How well do first-principles methods describe Rb2Zr(IO3)6 (R-3)?

Volume. Calculations give 16.77 Å³/atom with r2SCAN. In the lab it is 16.42 Å³/atom (diffraction).